trigonal Zr3NbAl2C2 [P3m1, no. 156] was studied in PBEsol+DMFT, where its largest persistent d-electron local moment in the paramagnet equals 0.091 Bohr magnetons, its largest equal-time local magnetic moment of any d shell equals 1.696 Bohr magnetons and its mass enhancement factor equals 1.028.

Ag [Fm-3m] was studied in SevenNet-l3i5 (machine-learned potential), where its average volume per atom equals 18.1 A^3/atom. In the lab, Ag (Fm-3m) shows a volume of 16.87 Å³/atom (diffraction).

Within r2SCAN, tetragonal W5V2 [I4/mmm, no. 139] is found to have an average volume per atom of 15.2 A^3/atom.

Within HSE06+D3(BJ), monoclinic C6H8As2 [P2_1/c, no. 14] (at 4 GPa) is found to have a theoretical minimum direct band gap of 1.541 eV and a harmonic average of the effective mass of holes over crystal directions of 0.387 m_0.

Within r2SCAN, tetragonal La2RhIn4Si2 [I4/mmm, no. 139] is found to have a near-Fermi-level density of states (DOS, window half-width ≈ 0.2 eV) of 0.422 states/eV per atom, a Hill-averaged shear modulus G_H of 43.83 GPa, a Hill Young's modulus E_H of 110.1 GPa, a C11 of 128.6 GPa, a C12 of 44.55 GPa and a C13 of 44.13 GPa.

Cd2Hg2SSe2Te [Amm2] was studied in HSE06 (remark: doubtful: it includes the strain energy of another functional's geometry), where its E_form equals -0.46 eV per atom.

Within TPSSh, trigonal Mg5ZnSe3Te3 [P3m1, no. 156] (+0.75% biaxial strain in the (11-20) plane) is found to have a theoretical minimum direct band gap of 2.418 eV.

CuSe [I4/m] (on the lattice of AuSe) was studied in LDA, where its near-Fermi-level density of states (DOS, window half-width ≈ 0.2 eV) equals 0.493 states/eV per atom.

Within HSE06+D3, trigonal Ti2Sn2S5Se3 [P3m1, no. 156] is found to have a crystal density of 4.472 g/cm³, a mean NN distance of 2.518 Å, a lattice parameter along the a axis of 3.584 Å, a lattice parameter c of 24.38 Å and a mean bond length between the Ti site and its 6 nearest neighbours of 2.503 Å.

Within SCAN0, InSbTe2 [C2/m] (at 2 GPa) is found to have a theoretical band gap E_g of 1.17 eV.

AlNi2Cu5 [C2/m] was studied in AM05, where its near-Fermi-level density of states (DOS, window half-width ≈ 0.2 eV) equals 0.405 states/eV per atom.

Within SevenNet-l3i5 (machine-learned potential), rhombohedral LiScO2 [R-3m, no. 166] is found to have an average volume per atom of 12.7 A^3/atom.

triclinic MgGaAlSe2TeS [P1, no. 1] (P1 order with 67% unlike pairs) was studied in PET-MAD-S 1.6 (machine-learned potential), where its E_rel (reference: P1 ordering, 100% unlike pairs) equals 1.547 meV per atom.

tetragonal PrRhNiGeSb [P4/nmm, no. 129] was studied in PET-OMat-S (machine-learned potential), where its average volume per atom equals 19.1 A^3/atom.

Within SevenNet-l3i5 (machine-learned potential), CdTiTeO6 [P-31m] is found to have a Hill-averaged shear modulus G_H of 15.88 GPa, a Hill Young's modulus E_H of 43.75 GPa, a maximum zone-centre phonon frequency ω_max of the modelled cell of 630.5 cm^-1, a configurational energy (P312 ordering taken as zero) of 136.5 meV per atom and a Poisson's ratio (Voigt–Reuss–Hill average) of 0.377.

rhombohedral HgCd3S3Te [R3m, no. 160] was studied in r2SCAN, where its Hill-averaged shear modulus G_H equals 15.07 GPa, its Hill Young's modulus E_H equals 41.34 GPa, its C11 equals 79.62 GPa, its C12 equals 43.23 GPa, its C13 equals 38.23 GPa and its C33 equals 84.89 GPa.